First-principles data

triclinic GeSiN$_{2}$S (space group P$\bar{1}$, triclinic) by r2SCAN+rVV10 → cell volume per atom 15.1 Å^3/atom
V2SiSe5 (space group P21/m) by r2SCAN → cell volume per atom 22.4 Å^3/atom
monoclinic Ga$_{5}$As$_{3}$P$_{2}$ (space group C2, monoclinic) by HSE06 → cell volume per atom 21.9 Å^3/atom
hexagonal iron(III) oxyfluoride (space group P$\bar{6}$m2, hexagonal) by r2SCAN+U → cell volume per atom 12.3 Å^3/atom
VCuSi2 (space group P4/nmm) by r2SCAN → cell volume per atom 12.5 Å^3/atom
Gd2Zn2O5 (space group Pm) by r2SCAN → cell volume per atom 13.4 Å^3/atom
triclinic CrSnSeO$_{4}$ (space group P$\bar{1}$, triclinic) by r2SCAN+U+rVV10 → cell volume per atom 13.7 Å^3/atom
hexagonal Co$_{2}$NbTe$_{6}$ (space group P6$_{3}$/mcm, hexagonal) by r2SCAN+rVV10 → cell volume per atom 27.9 Å^3/atom
orthorhombic Ca$_{4}$NiO$_{5}$ (space group Pmn2$_{1}$, orthorhombic) by r2SCAN+U → cell volume per atom 13.0 Å^3/atom
MgHgO2 (space group R-3m) by r2SCAN → cell volume per atom 13.3 Å^3/atom
orthorhombic InTaF$_{3}$ (space group Cmcm, orthorhombic) by r2SCAN → cell volume per atom 18.2 Å^3/atom
orthorhombic ZrGaSi$_{2}$ (space group Pmma, orthorhombic) by r2SCAN → cell volume per atom 18.1 Å^3/atom
Mn2Ni3Ga (space group P-3m1) by r2SCAN → cell volume per atom 12.0 Å^3/atom
monoclinic lutetium disilicate (space group C2/m, monoclinic) by r2SCAN → cell volume per atom 12.6 Å^3/atom; vs measured: volume 12.51 Å³/atom (293 K, diffraction)
SnSb2Se3S (space group Immm) by r2SCAN+rVV10 → cell volume per atom 26.0 Å^3/atom
chalcopyrite-type CuPN$_{2}$ by r2SCAN → cell volume per atom 9.6 Å^3/atom